{"compound": "PbGeC2", "space_group": "P-4m2", "system": "-1% uniaxial strain along [110]", "method": "DFT-PBEsol", "calculated energy gap [eV]": 0.42}
{"compound": "AlRbSiO4", "space_group": "P6_3, no. 173", "system": "+3% [11-20] uniaxial strain", "method": "DFT-PBE", "remark": "doubtful", "harmonic average of the effective mass of holes over crystal directions [m_0]": 1.911}
{"compound": "In2AsSb", "space_group": "P3m1", "system": "at 4.5 GPa", "method": "optB88-vdW", "calculated energy gap [eV]": 0.00, "lab value": "InAs0.50Sb0.50 (alloy, zinc blende, F-43m): band gap 0.11 eV (film, 5 K, magneto-infrared transmission)"}
{"compound": "Fe-Co-Ni compound Fe6Co5Ni", "space_group": "Pmmm, no. 47", "method": "DFT-PBEsol", "cell length a [Å]": 2.794, "lattice parameter b [Å]": 5.617, "cell parameter along the c axis [Å]": 8.385, "mass density [g/cc]": 8.688, "mean nearest-neighbour distance [Å]": 2.420, "minimum distance from Co to its nearest neighbors [Å]": 2.416}
{"compound": "strontium zirconium tin oxide Sr2ZrSnO6", "space_group": "C2/m, no. 12", "method": "DFT-PBE", "remark": "without LO-TO splitting", "highest phonon wavenumber at q = 0 (without LO–TO splitting) [cm-1]": 744}
{"compound": "hafnium zirconate (HfZrO4)", "space_group": "Cmmm, no. 65", "method": "DFT-PBEsol", "enthalpy of formation [eV/atom]": -3.56}
{"compound": "barium zirconium titanium oxide Ba3ZrTi2O9", "space_group": "P-3m1, no. 164", "method": "DFT-PBEsol", "K_0 [GPa]": 173}
{"compound": "strontium niobium ruthenium oxide Sr2NbRuO6", "space_group": "P4/mbm, no. 127", "method": "RPBE", "calculated energy gap [eV]": 0.00}
{"compound": "cesium lead trichloride (CsPbCl3)", "space_group": "R3m, no. 160", "method": "DFT-PBE", "remark": "doubtful", "orientationally averaged electronic relative permittivity ε_r,∞": 4.050, "polarization-averaged long-wavelength refractive index": 2.012}
{"compound": "Sc2O2Se", "space_group": "I4/mmm, no. 139", "method": "DFT-PBE", "remark": "without LO-TO splitting", "highest phonon wavenumber at q = 0 (without LO–TO splitting) [cm-1]": 583}
{"compound": "molybdenum rhenium sulfide Mo3ReS8", "space_group": "Pmm2, no. 25", "system": "(010) in-plane biaxial strain of -1%", "method": "GFN1-xTB (tight binding)", "remark": "doubtful: it relaxed to a cell whose proportions differ from the given one's by over 8%", "V/N [Å³ per atom]": 17.4}
{"compound": "Ti2Si3C5", "space_group": "R3m", "system": "+1.6% uniaxial strain along [1-100]", "method": "DFT-PBEsol", "remark": "doubtful", "harmonic average of the effective mass of holes over crystal directions [m_0]": 1.370}
{"compound": "rhenium molybdenum oxide ReMoO6", "space_group": "P4/mmm, no. 123", "method": "MACE-MPA-0 (machine-learned potential)", "remark": "doubtful: the cells may differ in a second way, such as a distortion that only some of them made, so their differences needn't come from the stated change", "energy relative to the P4212 ordering [meV atom⁻¹]": 2.252}
{"compound": "Fe4STe3", "space_group": "Pmm2, no. 25", "system": "(100) in-plane biaxial strain of -1%", "method": "BLYP", "remark": "doubtful: it relaxed to a cell whose proportions differ from the given one's by over 8%", "calculated energy gap [eV]": 0.00}
{"compound": "lanthanum titanium oxide La4Ti3O12", "space_group": "R-3, no. 148", "method": "DFT-HSE06", "calculated energy gap [eV]": 4.47, "lab value": "band gap 3.95 eV (powder, diffuse reflectance onset)"}
{"compound": "hafnium niobium nitride HfNb3N4", "space_group": "Pmm2, no. 25", "system": "+1.5% biaxial strain parallel to (010), zero out-of-plane strain", "method": "DFT (LDA)", "D(E) averaged from about 0.2 eV below to about 0.2 eV above E_F [states/eV per atom]": 0.357}
{"compound": "tungsten molybdenum oxide WMoO6", "space_group": "Imma, no. 74", "system": "+3% biaxial strain parallel to (001), zero out-of-plane strain", "method": "DFT-PBEsol", "E(ε) − E(0) [meV atom⁻¹]": 36.84, "average of the two in-plane principal stresses (tension taken as positive) [GPa]": 13.80}
{"compound": "tungsten molybdenum telluride WMo3Te8", "space_group": "Imm2, no. 44", "system": "(010) in-plane biaxial strain of -1.6%", "method": "rVV10", "E(ε) − E(0) [meV atom⁻¹]": 6.017, "average of the two in-plane principal stresses (tension taken as positive) [GPa]": -2.306}
{"compound": "scandium barium niobium oxide ScBa2NbO6", "space_group": "Amm2, no. 38", "method": "MACE-MPA-0 (machine-learned potential)", "V/N [Å³ per atom]": 14.7}
{"compound": "NaKNb2O6", "space_group": "R3", "method": "DFT-PBEsol", "calculated smallest valence-to-conduction band gap at the same k-point [eV]": 2.237}
{"compound": "Ni4SiGe3", "space_group": "Pm", "system": "+1% uniaxial strain along [010]", "method": "DFT-PBEsol", "V/N [Å³ per atom]": 12.8}
{"compound": "AsRuO3", "space_group": "R3m, no. 160", "method": "DFT-PBEsol", "D(E) averaged from about 0.2 eV below to about 0.2 eV above E_F [states/eV per atom]": 0.611}
{"compound": "SiGe", "space_group": "P3m1, no. 156", "method": "GW (G0W0@PBE)", "calculated energy gap [eV]": 0.85, "lab value": "Si0.5Ge0.5 (alloy, amorphous): optical gap 1.45 eV (film, hydrogenated a-Si,Ge:H, about 50 at.% Ge, glow discharge, Tauc plot)"}
{"compound": "silver thallium vanadium oxide AgTlV2O6", "space_group": "C2/c, no. 15", "method": "PBE+U", "cell length a [Å]": 11.06, "lattice parameter b [Å]": 10.48, "cell parameter along the c axis [Å]": 5.986, "lattice angle β of the conventional cell [degrees]": 105.6, "lab value": "a = 10.736, b = 10.227, c = 5.83 Å (diffraction, on the paper's own axes)"}
{"compound": "TaMo3", "space_group": "P4/mmm", "system": "on the lattice of WMo3", "method": "DFT-PBE", "D(E) averaged from about 0.2 eV below to about 0.2 eV above E_F [states/eV per atom]": 0.486}
{"compound": "cobalt diiodide (CoI2)", "system": "two-dimensional (2D) nanosheet, lattice parameters set to FeI2 values", "method": "DFT-PBE", "D(E) averaged from about 0.2 eV below to about 0.2 eV above E_F [states/eV per atom]": 2.026, "electron spin polarization in an energy window around E_F [%]": -80.02, "maximum site-projected spin moment [μB]": 2.306}
{"compound": "sodium chromium selenide NaCrSe2", "space_group": "R-3m, no. 166", "method": "mBJ", "maximum site-projected spin moment [μB]": 2.854, "lab value": "ordered moment 2.3 μB (for Cr, neutron diffraction)"}
{"compound": "rock salt indium(III) nitride", "method": "PBE+D3(BJ)", "DOS(E_F) [states/eV per atom]": 0.007}
{"compound": "NiCu3Al4", "space_group": "Pmmm", "method": "DFT-PBE", "remark": "doubtful: the k-mesh, or the interpolation on it, may be too coarse", "D(E) averaged from about 0.2 eV below to about 0.2 eV above E_F [states/eV per atom]": 0.205}
{"compound": "manganese gallium aluminum sulfide MnGaAlS4", "system": "two-dimensional (2D) nanosheet", "method": "DFT-PBE", "remark": "doubtful", "work function φ [eV]": 3.61}
{"compound": "pyrochlore Lu2Ti2O7", "space_group": "Fd-3m", "method": "MACE-MPA-0 (machine-learned potential)", "shear modulus (VRH average) [GPa]": 100.0, "E_VRH [GPa]": 256.7, "C11 [GPa]": 358.4, "C12 [GPa]": 116.8, "C44 [GPa]": 88.14, "Poisson's ratio (Hill)": 0.283}
{"compound": "Au-In compound Au2In", "space_group": "I4/mmm, no. 139", "system": "lattice parameters set to Au2Al values", "method": "rev-vdW-DF2", "D(E) averaged from about 0.2 eV below to about 0.2 eV above E_F [states/eV per atom]": 0.238, "mean carrier speed at the Fermi energy [10⁵ m/s]": 12.30}